Simulation summary

| Compound | Space group | Case | experimental value | Method | Result |
|---|---|---|---|---|---|
| rhombohedral NaBe$_4$P$_3$ | #166 | - | - | r2SCAN | Tr(κ$_L$)/3 at 300 K 7.050 W m⁻¹ K⁻¹; lattice thermal conductivity κ$_⊥$ (normal to c) at 300 K 9.034 W m⁻¹ K⁻¹; c-axis lattice thermal conductivity at 300 K 3.081 W m⁻¹ K⁻¹; orientation-averaged phonon thermal conductivity at 300 K for isotopically pure material 7.050 W m⁻¹ K⁻¹ |
| Al5PAs4 | Imm2 | - | - | PET-MAD-S 1.6 (machine-learned potential) | average volume per atom 22.4 A^3/atom |
| Mo2SSe3 | C2/m | - | - | r²SCAN+D3(BJ) | average volume per atom 19.9 A^3/atom |
| PdIn | Pm-3m | - | - | PET-MAD-S 1.6 (machine-learned potential) | average volume per atom 17.6 A^3/atom |
| Co4N | Pm-3m | -2% uniaxial strain along [111] | Co4N (Pm-3m): ordered moment = 1.48 μB (film, for Co, 300 K, XMCD) | WC | density of states within about 0.2 eV of the Fermi energy 1.351 states/eV per atom; electron spin polarization in an energy window around E$_F$ -79.07 %; maximum local spin moment 1.909 μB |
| half-Heusler HfPtGe | - | +3.6% strain along [001], no Poisson relaxation | - | optB88-vdW | lowest ω$_{opt}$(Γ) (< 0 if imaginary) 153.9 cm^-1 |
| chalcopyrite MgSiP$_2$ | #122 | under uniaxial strain of +2% in the [100] direction | unstrained MgSiP2 (chalcopyrite, I-42d): band gap = 2.03 eV | r2SCAN | calculated energy band gap 1.53 eV |
| cubic BP | - | under uniaxial strain of -1.6% in the [001] direction | BP (F-43m): smallest direct gap = 4.25 eV (film, photo- and electroreflectance) | SCAN0 | calculated smallest direct gap 5.097 eV; ΔE vs. the undeformed cell 3.354 meV atom⁻¹; stress along the uniaxial loading direction (positive for tension) -5.734 GPa |
| cubic Ba$_2$GaTaO$_6$ | #225 | - | - | HSE06 | average electron effective mass 1.11 m_0 |
| rhombohedral Ti$_2$Pt$_2$GeSi | #160 | -2.25% strain along [0001], no Poisson relaxation | - | SevenNet-0 (machine-learned potential) | ΔE vs. the undeformed cell 5.161 meV atom⁻¹; stress along the uniaxial loading direction (positive for tension) -4.294 GPa |
| hexagonal NaCuS | #194 | - | - | r2SCAN | calculated smallest direct gap 0.789 eV |
| ZrWIr6 | P-6m2 | - | - | HSE06 | lowest ω$_{opt}$(Γ) (< 0 if imaginary) 109.2 cm^-1 |
| trigonal Cs$_6$OTe$_2$ | #164 | - | - | r2SCAN | average volume per atom 43.0 A^3/atom |
| rhombohedral Sc$_2$GeSe | #166 | +2.25% shear, axes [0001] and [1$\bar{1}$00] | - | HSE06 | density of states within about 0.2 eV of the Fermi energy 0.122 states/eV per atom; ΔE vs. the undeformed cell 2.103 meV atom⁻¹; stress in shear 1.447 GPa |
| tetragonal NbRh$_3$Ge$_2$ | #123 | - | - | HSE06 | formation enthalpy -0.56 eV/atom |
| In2S | Cmcm | -4.5% biaxial strain in the (001) plane | - | PET-OMat-S (machine-learned potential) | average volume per atom 24.2 A^3/atom |